r2SCAN predicts that MgPtAs in F-43m has a lattice constant a of 6.060 Å, a density of 8.785 g/cm³ and a mean distance to the nearest neighbour of 2.624 Å. PBEsol gives CaBi2SnO6 in R3 a lattice constant a of 5.859 Å, a lattice constant c of 14.77 Å, a density of 7.631 g/cm³ and a mean distance to the nearest neighbour of 2.152 Å. r²SCAN+D3(BJ) gives 1T-HfSe2 in P-3m1 (-1% axial strain in the [0001] direction) a lattice constant a of 3.747 Å, a lattice constant c of 6.136 Å, a density of 7.488 g/cm³, a mean distance to the nearest neighbour of 2.661 Å, a shortest distance from Se to its first shell of neighbours of 2.661 Å and a longest distance from Se to its first shell of neighbours of 2.661 Å. In the lab, unstrained HfSe2 (P-3m1) shows a density of 7.46 g/cm³. In the lab, unstrained HfSe2 (octahedral coordination, P-3m1) shows a = 3.748, c = 6.159 Å. r²SCAN+rVV10 predicts that HgSiPH in P3m1 has a lattice constant a of 3.489 Å, a lattice constant c of 7.861 Å, a density of 5.223 g/cm³ and a mean distance to the nearest neighbour of 2.070 Å. r2SCAN predicts that SrGeO3 in Pm-3m (P = 10 GPa) has a lattice constant a of 3.744 Å, a density of 6.586 g/cm³, a mean distance to the nearest neighbour of 2.027 Å and a mean distance from the Ge site to its 6 nearest neighbours of 1.872 Å. Experiment gives SrGeO3 (triclinic, P-1) at ambient pressure a density of 4.47 g/cm³ (direct density measurement). r²SCAN+rVV10 gives SnZr3STe7 in P3m1 ((0001) in-plane biaxial strain of -1.2%) a lattice constant a of 3.929 Å, a lattice constant c of 26.91 Å, a density of 6.082 g/cm³, a mean distance to the nearest neighbour of 2.848 Å, a shortest distance from Sn to its first shell of neighbours of 2.904 Å and a longest distance from Sn to its first shell of neighbours of 2.905 Å. r2SCAN gives MgTe2 in Pnnm a lattice constant a of 5.807 Å, a lattice constant b of 7.107 Å, a lattice constant c of 4.440 Å, a density of 5.066 g/cm³ and a mean distance to the nearest neighbour of 2.825 Å. PBEsol predicts that Co3Pt in Pm-3m has a lattice constant a of 3.607 Å, a density of 13.16 g/cm³, a mean distance to the nearest neighbour of 2.550 Å and a mean distance from Co to its 12 nearest neighbours of 2.550 Å. In the lab, it shows a = 3.664 Å. r2SCAN gives Al5AsSb4 in R3m ((0001) in-plane biaxial strain of -0.8%) a lattice constant a of 4.270 Å, a lattice constant c of 52.92 Å, a density of 4.155 g/cm³, a mean distance to the nearest neighbour of 2.598 Å, a shortest distance from Al to its first shell of neighbours of 2.468 Å and a longest distance from Al to its first shell of neighbours of 2.672 Å. r2SCAN predicts that LiSrZnF6 in P312 has a lattice constant a of 5.133 Å, a lattice constant c of 5.235 Å, a density of 3.808 g/cm³, a mean distance to the nearest neighbour of 1.999 Å, a shortest distance from Li to its first shell of neighbours of 1.991 Å and a longest distance from Li to its first shell of neighbours of 1.991 Å. r2SCAN gives B2NP in Pmn2_1 (-0.75% axial strain in the [010] direction) a lattice constant a of 2.885 Å, a lattice constant b of 5.026 Å, a lattice constant c of 4.747 Å, a density of 3.213 g/cm³, a mean distance to the nearest neighbour of 1.677 Å and a shortest distance from N to its first shell of neighbours of 1.576 Å. rVV10 predicts that V2CP2 in C2/m has a lattice constant a of 5.277 Å, a lattice constant b of 3.045 Å, a lattice constant c of 7.624 Å, a density of 4.897 g/cm³, a mean distance to the nearest neighbour of 2.228 Å and a mean distance from P to its 3 nearest neighbours of 2.455 Å.